Computed values

HSE06 gives BaIn2P2 (P63/mmc) a computed E_gap of 0.79 eV. HSE06 predicts that GaAl3As4 (I-42m) has a computed E_gap of 2.08 eV. In experiments on Ga0.25Al0.75As (alloy, F-43m), the band gap is 2.0 eV (300 K, indirect, Schottky barrier photoresponse). r2SCAN gives In2GeSe (I-42d) a computed E_gap of 0.17 eV. PBEsol predicts that InVO4-I has a computed E_gap of 2.94 eV. HSE06 predicts that Ag3ScCl6 (R-3) has a computed E_gap of 4.30 eV. HSE06 predicts that Hf8SnTe7Se32 (C2/m) has a computed E_gap of 0.62 eV. HSE06 predicts that Ag16BiMg8Ga7F56 (C2/m) has a computed E_gap of 3.91 eV. HSE06 gives HgCdOSe (Pca21) a computed E_gap of 0.25 eV. HSE06 with spin-orbit coupling gives SrInBi (Pnma) a computed E_gap of 0.00 eV. r2SCAN gives Ga7Sn8MoF40 (P-1) a computed E_gap of 2.37 eV. HSE06 predicts that tetradymite-type Sb2Te2Se has a computed E_gap of 0.71 eV. Experimentally, it has a band gap of 0.34 eV (296 K, optical transmission). HSE06 gives moganite (SiO2) a computed E_gap of 7.90 eV. As measured, SiO2 (amorphous, fused silica) has a band gap of 9.0 eV (298 K).